Calculated properties

With DFT-PBEsol, we obtain for ordered SrZn0.5Cd1.5AlSi (space group C2, No. 5) an average volume per atom of 21.6 Å³ per atom. Calculations on Sr4P2HBr (space group R-3m, No. 166) with DFT-r2SCAN yield an enthalpy of formation of -1.42 eV per atom. With HSEsol, we obtain for CuBiW2O8 (space group P1, No. 1) a lowest zone-centre optic mode frequency (negative when imaginary) of 54.73 cm^-1. With DFT-r2SCAN, we obtain for Mo2GaC (space group C2/m, No. 12) a theoretical band gap of 0.00 eV. Measurements on Mo2GaC (MAX phase, P63/mmc) find a band gap of 0 eV (a metal, no gap). With HISS, we obtain for SiC (space group P3m1, No. 156) (-3% uniaxial strain along [11-20]) a theoretical band gap of 2.84 eV. In the lab, unstrained SiC (4H, P63mc) shows a band gap of 3.2 eV (300 K). Calculations on Ta4ZrVN6 (space group P-6) with r²SCAN+SOC yield an enthalpy of formation of -1.38 eV per atom. With DFT-PBEsol, we obtain for alpha-Sn (space group Fd-3m, No. 227) an average volume per atom of 35.0 Å³ per atom. Measurements on it find a volume of 34.19 Å³/atom (diffraction). With DFT-PBEsol, we obtain for LiBiH6 (space group P312) a lowest zone-centre optic mode frequency (negative when imaginary) of 113.3 cm^-1. Calculations on ZrPd6Sb (space group P4/mmm) with PET-OMAD-S (machine-learned potential) yield a lowest zone-centre optic mode frequency (negative when imaginary) of 78.40 cm^-1. Calculations on MnAlSn (space group Pnma, No. 62) with DFT-PBEsol yield an average volume per atom of 15.2 Å³ per atom. With DFT (LDA), we obtain for La2CoGe (space group R3m) an average volume per atom of 26.6 Å³ per atom. Calculations on Cs2PdH4 (space group P42/mnm, No. 136) with r²SCAN+D3(BJ)-ATM yield a theoretical direct gap E_g,dir of 3.217 eV. With WC, we obtain for cubic CaSiO3 perovskite (space group Pm-3m, No. 221) (+1% uniaxial strain along [001]) a theoretical direct gap E_g,dir of 4.952 eV. With PET-OMAD-S (machine-learned potential), we obtain for Sr3In (space group P4/mmm, No. 123) a G_VRH of 9.76 GPa, a VRH Young's modulus of 24.34 GPa, a C11 of 28.08 GPa, a C12 of 9.71 GPa, a C13 of 12.61 GPa and a C33 of 19.46 GPa. With DFT (LDA), we obtain for YScSi (space group P4/nmm, No. 129) an average volume per atom of 21.4 Å³ per atom. With SevenNet-l3i5 (machine-learned potential), we obtain for Fe3Ge (space group Pm-3m, No. 221) (+1.6% biaxial strain in the (001) plane, other dimensions held) an energy difference ΔE with respect to the unstrained lattice of 5.980 meV/atom and an avg. in-plane stress (+ = tension) of 4.869 GPa.